{"formula": "VWO5", "sg": "I4mm, #107", "xc": "DFT-PBE", "ρ_calc [g/cm3]": 4.419, "⟨d_NN⟩ [angstrom]": 1.835, "a-axis lattice constant [angstrom]": 5.129, "c lattice constant [angstrom]": 8.994, "mean distance d_avg of the 5 nearest atoms from the V site [angstrom]": 1.843}
{"formula": "VCl3", "case": "free-standing 2D crystal", "xc": "DFT-PBE", "remark": "not the ground state", "largest atomic spin magnetic moment [μB]": 1.764}
{"formula": "ordered Hf0.5Ti0.5Se2", "sg": "I-4m2, #119", "case": "at 5 GPa", "xc": "DFT-PBEsol", "DOS within ~0.2 eV of E_F [states/eV per atom]": 0.329}
{"formula": "orthorhombic As", "xc": "vdW-DF-cx", "V/N [Å3/atom]": 23.4, "experimental value": "volume 22.13 Å³/atom (diffraction)"}